With DFT (PBEsol), we obtain for BaSr<sub>2</sub>MgTe<sub>4</sub> (space group P2/m, no. 10) a ρ of 4.985 g cm⁻³, a nearest-neighbor distance averaged over all atoms of 3.213 Å, an a-axis lattice constant of 8.034 Å, a length of lattice vector b of 4.632 Å, a c of 8.050 Å and an interaxial angle β in the conventional cell of 109.6 deg. Calculations on C18H22Al2O4Se2 (space group P-1) (at 1 GPa) with DD-r2SCANH yield a calculated bandgap of 6.3 eV. With PET-MAD-S 1.6 (machine-learned potential), we obtain for Sc<sub>4</sub>GeSe<sub>3</sub> (space group P2/c, no. 13) an average volume per atom of 21 Å3/atom. With MACE-MPA-0 (machine-learned potential), we obtain for TiWCo5RhAl4 (space group Pmmm) a K<sub>0</sub> of 203 GPa. With DFT (PBEsol), we obtain for BaPbCl4 (space group P4/mmm) an average volume per atom of 30 Å3/atom. Calculations on CdClI (space group C2/m, no. 12) with r2SCAN+D3(BJ) yield an electron effective mass m* of 0.30 m_0. With HSE06 hybrid DFT, we obtain for CdMoN<sub>2</sub> (space group P6<sub>3</sub>mc, no. 186) (uniaxial [0001] strain of -1.5%, laterally clamped) an electronic DOS in a window of about ±0.2 eV centered on the Fermi energy of 0.081 states/eV per atom. Calculations on cubic PbHfO3 (space group Pm-3m) with G0W0+BSE (remark: doubtful: the result may have an error that comes from the set-up or the analysis) yield a median optical transition energy E<sub>med</sub> of 5.348 eV. Calculations on AgCuBi<sub>2</sub>O<sub>2</sub>S<sub>2</sub> (space group P-4m2, no. 115) with r2SCAN+D3(BJ) yield a hole effective mass (harmonic mean over directions) of 0.604 m_0 and a median optical transition energy E<sub>med</sub> of 4.642 eV. Calculations on BeSiN<sub>2</sub> (space group Pca2<sub>1</sub>, no. 29) with DFT (PBEsol) yield an enthalpy of formation of -1.2 eV/atom. Calculations on In<sub>5</sub>C<sub>3</sub>P (space group P6<sub>3</sub>mc, no. 186) with DFT-LDA (remark: doubtful: it includes the strain energy of another functional's geometry) yield an enthalpy of formation of 0.8 eV/atom. Calculations on NaInSb (space group P1) with PET-OMAD-S (machine-learned potential) (remark: without LO-TO splitting) yield a highest optical phonon frequency at Γ of 173 1/cm. Calculations on BaLuAgS<sub>3</sub> (space group Cmcm, no. 63) (+1% biaxial strain parallel to (001)) with r2SCAN meta-GGA yield an electron effective mass m* of 0.65 m_0. With PBE0, we obtain for SrPbTeO<sub>6</sub> (space group P312, no. 149) an average volume per atom of 15 Å3/atom. Calculations on UAgGa (space group P6<sub>3</sub>/mmc, no. 194) with DFT (PBEsol) yield a ρ of 12.30 g cm⁻³, a nearest-neighbor distance averaged over all atoms of 2.785 Å, an a-axis lattice constant of 4.804 Å, a c of 5.613 Å and a mean distance d<sub>avg</sub> of the 11 nearest atoms from the Ag site of 2.962 Å. Calculations on CdSiP<sub>2</sub> chalcopyrite (-1.6% uniaxial deformation along [110]) with r2SCAN meta-GGA yield a hole effective mass (harmonic mean over directions) of 0.303 m_0, a strain energy per atom of 1.859 meV per atom and a σ<sub>uniaxial</sub> (tensile > 0) of -1.769 GPa. In experiments on unstrained CdSiP2 (chalcopyrite, I-42d), the hole mass is 0.7 m_e. Calculations on beta-GaTe with rev-vdW-DF2 (remark: doubtful: the gap is so narrow that the bands may be crossed or inverted) yield a calculated bandgap of 0.0 eV. When GaTe (P63/mmc) is measured, the smallest direct gap is 1.45 eV (film, optical transmission). With PET-OMat-S (machine-learned potential), we obtain for KMnOSe (space group P4/nmm, no. 129) (remark: not the ground state; without LO-TO splitting) a highest optical phonon frequency at Γ of 373 1/cm. With DFT (PBEsol), we obtain for Ir<sub>3</sub>Se<sub>2</sub>Te<sub>4</sub> (space group C2/m, no. 12) (-0.75% uniaxial deformation along [100]) an electronic DOS in a window of about ±0.2 eV centered on the Fermi energy of 0.174 states/eV per atom, a strain energy per atom of 0.675 meV per atom and a σ<sub>uniaxial</sub> (tensile > 0) of -1.290 GPa. With optPBE-vdW, we obtain for TaMoAsSb (space group Imm2, no. 44) a calculated bandgap of 0.0 eV. With AM05, we obtain for VF3 (space group Pm-3m) (spins up-up-down-down) a net magnetic moment μ of 0.0 μ_B/atom. With DFT (PBEsol), we obtain for ZrTi2Pt3Si3 (space group P3m1) (+1% biaxial strain in the (0001) plane) a hole effective mass (harmonic mean over directions) of 0.661 m_0, a strain energy per atom of 3.224 meV per atom and an average in-plane normal stress (+ tensile, − compressive) of 3.057 GPa. With HSE06 hybrid DFT, we obtain for Ca<sub>2</sub>TeF<sub>2</sub> (space group P-3m1, no. 164) a calculated smallest valence-to-conduction band gap at the same k-point of 2.449 eV, a Voigt–Reuss–Hill shear modulus of 24.93 GPa, an E<sub>Hill</sub> of 64.06 GPa, a C11 of 67.72 GPa, a C12 of 30.11 GPa and a C13 of 38.22 GPa. Calculations on CsHBr2 (space group I4/mcm) with DD-r2SCANH yield a calculated bandgap of 7.3 eV. Calculations on open-framework Si (Si24) (space group Cmcm) with GFN1-xTB (tight binding) yield a hole effective mass (harmonic mean over directions) of 0.451 m_0. In experiments on Si (phase not stated), the hole mass is 0.16 m_e (smallest effective mass). With HSE06 hybrid DFT, we obtain for Hf<sub>2</sub>ZrVN<sub>4</sub> (space group Pmmm, no. 47) (12 GPa) an electronic DOS in a window of about ±0.2 eV centered on the Fermi energy of 0.183 states/eV per atom, a degree of spin polarisation around E<sub>F</sub> of -18.50 % and a largest local magnetic moment (spin contribution) of 2.024 μB. With HSE12, we obtain for NiAgAs (space group F-43m) an electronic DOS in a window of about ±0.2 eV centered on the Fermi energy of 0.382 states/eV per atom and an avg. Fermi velocity v<sub>F</sub> of 10.09 10⁵ m/s. Calculations on brownmillerite-type Sr<sub>2</sub>In<sub>2</sub>O<sub>5</sub> with PBE0 yield a calculated smallest valence-to-conduction band gap at the same k-point of 3.012 eV. With HSE06 hybrid DFT, we obtain for Mg2TaN3 (space group C2/c) (+0.75% uniaxial strain along [010]) an electron effective mass m* of 0.57 m_0. With DFT (PBEsol), we obtain for TiMoCN (space group R3m, no. 160) (3 GPa) a calculated bandgap of 0.0 eV. With r2SCAN meta-GGA, we obtain for PtLi<sub>8</sub> (space group I4/mmm, no. 139) a ρ of 2.734 g cm⁻³, a nearest-neighbor distance averaged over all atoms of 2.646 Å, an a-axis lattice constant of 8.653 Å, a c of 4.066 Å and a mean distance d<sub>avg</sub> of the 12 nearest atoms from the Li site of 2.908 Å. Calculations on SrCaAu<sub>2</sub>Sn<sub>2</sub> (space group P-3m1, no. 164) with OFR2 yield an enthalpy of formation of -0.7 eV/atom.